DFT results

[r2SCAN meta-GGA] barium scandium oxide (Ba5ScO6) (No. 12): mass per unit volume = 6.10 g cm⁻³, decomposition energy (negative if stable) = 100 meV atom⁻¹, E_coh = 5.41 eV atom⁻¹, total DOS at the Fermi energy = 0.15 per eV per atom
[r²SCAN+U] olivine-type CaMnGeO4, (100) facet: surface energy = 1.05 J/m2
[HSE06 hybrid DFT] strontium gallium oxide (SrGa2O4) (No. 173): calculated smallest direct band-gap energy E_g,dir = 4.69 eV
[r2SCAN meta-GGA] barium gold silicide (BaAuSi) (No. 198): mass per unit volume = 7.57 g cm⁻³, decomposition energy (negative if stable) = 13 meV atom⁻¹, E_coh = 4.07 eV atom⁻¹, total DOS at the Fermi energy = 0.34 per eV per atom
[r2SCAN meta-GGA] Pr2Ni intermetallic (No. 12): mass per unit volume = 6.92 g cm⁻³, decomposition energy (negative if stable) = 8 meV atom⁻¹, total DOS at the Fermi energy = 0.86 per eV per atom
[r²SCAN+rVV10] silver zirconium fluoride (Ag2ZrF7) (No. 15) (remark: the magnetic order is undecided): largest atom-resolved magnetic moment = 0.32 μB, μ_0M = 0.10 T, energetic preference for ferromagnetism over the lowest-lying alternative ordering = 0.0 meV per magnetic atom
[r2SCAN meta-GGA] Cd3Al2Ge3O12 (Ia-3d): optical permittivity ε_opt = 3.67, lowest optical phonon frequency at Γ = 81 1/cm, highest zone-centre vibrational frequency including the LO shift = 850 1/cm, average frequency of the IR-active modes = 171 1/cm
[r2SCAN meta-GGA] GdBO3 (C2/c): V/N = 11.3 Å3/atom; vs expt.: volume = 11.34 Å³/atom (293 K, diffraction)
[r2SCAN meta-GGA] orthorhombic ZrMo2O8: mass per unit volume = 3.42 g cm⁻³, decomposition energy (negative if stable) = 8 meV atom⁻¹, E_coh = 6.13 eV atom⁻¹; vs expt.: ZrMo2O8 (phase not stated): density = 3.9 g/cm³
[PBE0] double perovskite La2MgSnO6: calculated smallest direct band-gap energy E_g,dir = 6.82 eV, mass per unit volume = 6.63 g cm⁻³, decomposition energy (negative if stable) = -1 meV atom⁻¹
[r2SCAN meta-GGA] dysprosium rhodium silicide (DyRhSi) (No. 62) (remark: 4f moments left out): net spin moment = 0.00 Bohr magnetons per atom
[r²SCAN with the gap of HSE06, with independent particles] BaGe4O9 (P-6c2): max. principal optical refractive index extrapolated to zero photon energy = 1.72, single-oscillator energy E_0 = 11.4 eV
[r2SCAN meta-GGA] YFe5B2 (P4/mmm): modulus of rigidity (G) = 69 GPa, Young's modulus = 177 GPa
[HSE06 hybrid DFT] Bi6 O12 Se1 (No. 148): calculated bandgap = 2.95 eV
[r²SCAN, from the Fermi surface] Pd2InAl intermetallic (No. 123): ⟨ħω_p⟩ = 7.41 eV
[HSEsol] yttrium silver oxide (YAgO2) (No. 194): optical permittivity ε_opt = 4.31, lowest optical phonon frequency at Γ = 31 1/cm, highest zone-centre vibrational frequency including the LO shift = 673 1/cm
[r2SCAN meta-GGA] silver sulfide (AgS2) (No. 205): mass per unit volume = 4.80 g cm⁻³, decomposition energy (negative if stable) = -18 meV atom⁻¹, E_coh = 3.01 eV atom⁻¹, total DOS at the Fermi energy = 0.44 per eV per atom
[r²SCAN+rVV10] Cs2Rh2Sn intermetallic (No. 166): V/N = 40.5 Å3/atom
[r2SCAN meta-GGA] lithium copper indium telluride (LiCuIn2Te4) (No. 82): net spin moment = 0.00 Bohr magnetons per atom
[r2SCAN meta-GGA] ilmenite-type MgSnO3 (R-3): phononic thermal conductivity κ_ph parallel to the crystallographic a axis at 300 K from the BTE at the r2SCAN level = 14.07 W m-1 K-1, κ_lat,b (300 K, BTE, r2SCAN) = 14.07 W m-1 K-1, lattice thermal conductivity κ_L in the c direction at 300 K from the phonon BTE with the r2SCAN functional = 13.11 W m-1 K-1, thermal-conductivity-weighted median phonon mean free path at 300 K from r2SCAN BTE calculations = 93.8 nm, lattice contribution to the thermal conductivity at 300 K (directional average, single isotope per element, r2SCAN + BTE) = 14.08 W m-1 K-1, four-phonon contribution to the total scattering rate of heat-carrying phonons at 300 K (BTE, r2SCAN) = 3.0 %; vs expt.: MgSnO3 (phase not stated): thermal conductivity = 0.0761 W/(cm K) (317.3 K, bulk density 5.18 g/cm3, water absorption 0.26%)
[r2SCAN meta-GGA] C1 N2 Zr3 (No. 164): minimum over directions of the phonon-limited resistivity ρ at 300 K (r2SCAN, with SOC correction if any) = 15.57 micro-ohm cm
[Meep, on r²SCAN+U with the gap of HSE06] double perovskite La2NiTiO6: wire-grid polarizer extinction ratio at 365 nm = 0.1 dB, wire-grid polarizer transmittance at 365 nm = 96 %
[r²SCAN+rVV10] CaIn (I4/mmm), (101) surface: WF = 3.25 eV
[r2SCAN meta-GGA] kotoite-type Co3(BO3)2 (remark: the magnetic order is undecided): largest atom-resolved magnetic moment = 2.57 μB, μ_0M = 0.34 T, energetic preference for ferromagnetism over the lowest-lying alternative ordering = -13 meV per magnetic atom
[DFT (PBEsol)] praseodymium silicide (Pr5Si4) (No. 92), wavelength: 633, thickness: 10: spectrally averaged (400–700 nm) volume-normalised absorption of a small nanosphere in water = 14.8 μm² per μm³, spectrally averaged (700–1350 nm) volume-normalised absorption of a small nanosphere in water = 6.2 μm² per μm³, average interband ε_2 from 800 to 2500 nm = 26.1
[r2SCAN meta-GGA] Sc4TiN5 (I4/mmm): relative spread of the superconducting gap over the Fermi surface (r2SCAN, with any SOC correction) = 354 %, defect-free London length λ_L calculated with r2SCAN, including the spin-orbit correction if any = 65 nm, ξ_clean (r²SCAN, incl. spin-orbit coupling correction, if any) = 1003 nm, electron–phonon coupling constant times mean square phonon energy (r2SCAN, including any spin–orbit correction) = 730 meV², logarithmic average phonon frequency ω_log in r2SCAN, including any spin-orbit correction = 34.4 meV
[a constant relaxation time in r²SCAN with spin-orbit coupling] potassium tin antimonide (KSnSb) (No. 186), temperature: 600, doping: 19: Seebeck coefficient at 600 K and an electron concentration of 10¹⁹ cm⁻³ in the constant relaxation time approximation = -388 μV/K, Seebeck coefficient at 600 K and a hole concentration of 10¹⁹ cm⁻³ in the constant relaxation time approximation = 287 μV/K
[HSE06 hybrid DFT] bismuth cobalt oxide (Bi6CoO12) (No. 2): calculated bandgap = 0.97 eV
[r²SCAN, from the optical spectrum] zirconium manganese germanide (Zr3Mn4Ge4) (No. 71): ω_p,intra = 1.77 eV
[DD-RSH-CAM with spin-orbit coupling] Cd1 Ga1 N1 O1 (No. 29): calculated bandgap = 2.07 eV
[r²SCAN's bands with HSE06's correction to the gap (with spin-orbit coupling)] strontium lanthanum oxide (SrLa2O4) (No. 227), temperature: 900, carriers: electrons, doping: 19: calculated band gap with SOC = 5.12 eV
[vdW-DF-cx] Pt4Au5 (I4/mmm): formation energy from the elements = 0.02 eV atom⁻¹